Task: estimate the PET-OMAD-S (machine-learned potential) result for Sn3Si2CGe4 (space group Imm2).
Answer: enthalpy of formation 0.18 eV/atom

Task: estimate the DFT (LDA) result for GaInO3 (space group R-3).
Answer: enthalpy of formation -2.13 eV/atom

Task: estimate the DFT (LDA) result for Bi3SbSeTe5 (space group Cm).
Answer: enthalpy of formation -0.20 eV/atom

Q: What does DFT (PBEsol) give for Ge2SeSnTe2 (space group P3m1) (remark: doubtful: it includes the strain energy of another functional's geometry)?
A: The enthalpy of formation is -0.20 eV/atom.

Task: estimate the DFT (PBEsol) result for Al6NbW (space group P4/mmm).
Answer: enthalpy of formation -0.27 eV/atom

Q: What does PET-OMat-S (machine-learned potential) give for NiPtSi2 (space group Pmc2_1)?
A: The enthalpy of formation is -0.57 eV/atom.

Q: What does DFT (PBEsol) give for CaLiP (space group P-62m)?
A: The enthalpy of formation is -1.07 eV/atom.

Q: What does PET-OMAD-S+D3(BJ) (machine-learned potential) give for P2Pd (space group C2/c)?
A: The enthalpy of formation is -0.47 eV/atom.

Task: estimate the PBE+D3(BJ) result for ordered Si2Sn0.5Ge0.5C (space group Pm).
Answer: enthalpy of formation 0.32 eV/atom

Task: estimate the DFT (PBEsol) result for HfLaNaO6Zr (space group I-4).
Answer: enthalpy of formation -3.30 eV/atom

Q: What does DFT (PBE) give for Ba2HfO4 (space group I4/mmm)?
A: The enthalpy of formation is -3.15 eV/atom.

Q: What does SevenNet-l3i5 (machine-learned potential) give for ordered Si0.5Ge1.5N2O (space group P1)?
A: The enthalpy of formation is -0.83 eV/atom.

Task: estimate the rev-vdW-DF2 result for a 2D sheet of GeIn2Te4 (space group R-3m) (1 layer).
Answer: enthalpy of formation -0.15 eV/atom

Q: What does DFT (PBEsol) give for B2CLuNi2 (space group I4/mmm) (remark: doubtful: it includes the strain energy of another functional's geometry)?
A: The enthalpy of formation is -0.55 eV/atom.

Task: estimate the revPBE result for C5MoTa3W (space group Imm2).
Answer: enthalpy of formation -0.34 eV/atom

Q: What does DFT (PBEsol) give for AgH4NaPd (space group I-4m2)?
A: The enthalpy of formation is -0.07 eV/atom.

Task: estimate the DFT (r2SCAN) result for Ruddlesden-Popper CdCl4Rb2 (remark: doubtful: it includes the strain energy of another functional's geometry).
Answer: enthalpy of formation -1.88 eV/atom

Q: What does SevenNet-l3i5+D3(BJ) (machine-learned potential) give for α-quartz BeF2 (space group P3_121)?
A: The enthalpy of formation is -3.27 eV/atom.
Experimentally, it has a formation enthalpy of -1026.8 kJ/mol, or -3.5474 eV/atom (quartz type, 298 K).

Q: What does SevenNet-l3i5 (machine-learned potential) give for ordered Mg0.75Zn0.25F2 (space group Immm)?
A: The enthalpy of formation is -3.27 eV/atom.

Task: estimate the PET-OMat-S (machine-learned potential) result for CoIrMo4W2 (space group Pm).
Answer: enthalpy of formation 0.01 eV/atom

Task: estimate the PBE+D3(BJ) result for ordered Si0.5Ge2.5N4 (space group R-3m) (remark: doubtful: it includes the strain energy of another functional's geometry).
Answer: enthalpy of formation -0.32 eV/atom

Q: What does PET-MAD-S 1.6+D3(BJ) (machine-learned potential) give for RbAgB2F8 (space group Amm2)?
A: The enthalpy of formation is -2.86 eV/atom.

Task: estimate the DFT (PBEsol) result for zinc-blende AsGa (space group F-43m) (remark: doubtful: it includes the strain energy of another functional's geometry).
Answer: enthalpy of formation -0.32 eV/atom
In the lab, it shows a formation enthalpy of -17 kcal/mol (298 K).

Task: estimate the r²SCAN+D3(BJ)-ATM result for ordered Hf0.5Ti0.5O2 (space group I4_1md).
Answer: enthalpy of formation -3.54 eV/atom
Experimentally, HfTiO4 (orthorhombic alpha-PbO2 type, disordered, Pbcn) has a formation enthalpy of -2034 kJ/mol (powder, 298 K, oxide-melt solution calorimetry with tabulated oxide enthalpies).